Simulation summary

formula	symmetry	case	lab value	method	result
LiNbO3-type ZnTiO3	R3c	-3% biaxial strain in the (0001) plane	-	DFT-PBEsol	total energy per atom referenced to zero strain 22.50 meV per atom; average in-plane stress (tensile positive) -11.97 GPa
SiSe2	Pa-3	-	SiSe2 (Ibam): volume = 28.28 Å³/atom (diffraction)	HSE06+D3(BJ)	average volume per atom 18.0 Å3/atom